First-principles data

crystal & space group & system & functional & remark & theoretical Eg [eV] & lab value \\
\hline
rhombohedral Ti2HfMo2 & R-3m & using the Ti2TaMo2 cell parameters & HSE06 hybrid DFT & - & 0.00 & - \\
monoclinic CaIn2Cl4 & C2/m & - & DD-RSH-CAM & - & 4.70 & - \\
hexagonal MoO3 & P63 & - & DFT-LDA & - & 2.09 & MoO3 (α, Pnma): band gap 3.1 eV \\
tetragonal NaMnSe2 & I-4m2 & - & SCAN & - & 0.00 & - \\
Cu3Au-type ScIr3 & - & - & HSEsol & - & 0.00 & - \\
hexagonal Zr2VC & P-6m2 & using the Zr2TiC cell parameters & DFT (PBEsol) & - & 0.00 & - \\
Ti2RhAl3 & P3m1 & - & HSE06 hybrid DFT & - & 0.00 & - \\
orthorhombic CdP2 & - & +1.2% biaxial strain parallel to (001) & M05-2X & - & 3.98 & unstrained CdP2 (P43212): band gap 2.02 eV (single crystal, 293 K) \\
hexagonal BaCaBO3F & P-6 & - & MS1 & - & 3.86 & - \\
Ga2AlBP4 & P3m1 & +3% biaxial strain in the (10-10) plane, other dimensions held & HSE06 hybrid DFT & - & 1.24 & - \\
K2AlInO4 & P2/m & on the lattice of K2ScInO4 & r2SCAN meta-GGA & - & 2.83 & - \\
In2AuAlSb2P2 & P1 & - & HSE06 hybrid DFT & - & 1.02 & - \\
tetragonal Fe2RuZn3 & P4/mmm & - & HSE06 hybrid DFT & doubtful: the cell isn't fully relaxed & 0.00 & - \\
trigonal HfTaNbC3 & P3m1 & - & HSE06 hybrid DFT & - & 0.00 & - \\
rhombohedral In2S3 & R-3c & shear strain of +1.5% between the [0001] and [1-100] directions & DFT (PBEsol) & - & 0.45 & unstrained In2S3 (β, I41/amd): band gap 2.0 eV (direct) \\
rhombohedral Cs & R-3m & - & r2SCAN+SOC & - & 0.00 & Cs (phase not stated): band gap 0 eV (metallic, no gap) \\
tetragonal KTlH2Cl4 & I422 & - & vdW-DF2 & - & 4.18 & - \\
monoclinic Ac2Lu2Te5S & Cm & -0.8% biaxial strain parallel to (010) & HSE06 hybrid DFT & - & 0.69 & - \\
tetragonal Y4AgZn & P4/mmm & - & HSE06 hybrid DFT & - & 0.00 & - \\
tetragonal TiCu2Ir & P4mm & using the TiCu2Al cell parameters & HSE06 hybrid DFT & - & 0.00 & - \\
orthorhombic CaGeF4 & Amm2 & - & LDA+SOC & - & 3.74 & - \\
trigonal AcF2I & P-3m1 & -0.8% axial strain in the [1-100] direction & HISS & - & 5.78 & - \\
monoclinic Cd4MgZnSe5Te & Cm & -2% biaxial strain parallel to (001) & HSE06 hybrid DFT & - & 1.61 & - \\
cubic Rb2NaCaF6 & Fm-3m & at 9 gigapascals & r2SCAN meta-GGA & doubtful: a missing or small moment may come from starting with too little spin, or none & 0.00 & - \\